When LiCdPO4 (Pna21) is calculated with r2SCAN, the theoretical density is 4.39 g/cm^3, the energy above the lowest-energy combination of other phases is -14 meV/atom and the atomization energy per atom is 4.74 eV per atom. When InHTe (P2<sub>1</sub>3) is calculated with r2SCAN, the mean atomic volume is 27.7 Å^3/atom. We ran r2SCAN on La<sub>2</sub>ZrTiSb<sub>2</sub> (P-4m2) and found that its max. atomic moment is 0.82 μB, its magnetisation μ<sub>0M</sub> is 0.06 T, its absolute DOS spin polarization at E<sub>F</sub> is 43 % and its ferromagnetic stabilization energy relative to the lowest competing magnetic order is 5 meV per magnetic atom. We ran PBE on Zr<sub>2</sub>NCl<sub>2</sub> (P-3m1) and found that its net magnetic moment μ is 0.00 μ_B/atom. We ran r2SCAN on cadmium disulfate (P-1) and found that its bulk elastic modulus is 14 GPa. When sodium pentafluorotellurate(IV) (Pnma) is calculated with r2SCAN, the theoretical density is 3.83 g/cm^3, the energy above the lowest-energy combination of other phases is -46 meV/atom and the atomization energy per atom is 3.62 eV per atom. We ran PBE on RbDy<sub>2</sub>CuSe<sub>4</sub> (Cmcm) and found that its mean atomic volume is 26.7 Å^3/atom. As measured, it has a volume of 25.94 Å³/atom (diffraction). When tantalum diselenide (P6<sub>3</sub>22) is calculated with PBE, the E<sub>f</sub> is -0.61 eV per atom. We ran r2SCAN+rVV10 on titanium trichloride (Pmmn) (NSP calculation) and found that its mean atomic volume is 23.6 Å^3/atom. Experimentally, TiCl3 (R-3) has a volume of 24.04 Å³/atom (diffraction). We ran PBE on NaCr<sub>3</sub>Se<sub>5</sub> (Cm) and found that its E<sub>f</sub> is -0.58 eV per atom. We ran PBE on ScFe<sub>2</sub>Si<sub>2</sub> (Pbcm) and found that its E<sub>f</sub> is -0.69 eV per atom. When KLiMn<sub>2</sub>O<sub>4</sub> (P2<sub>1</sub>/m) is calculated with r2SCAN+U+rVV10, the calculated E<sub>g</sub> is 2.23 eV.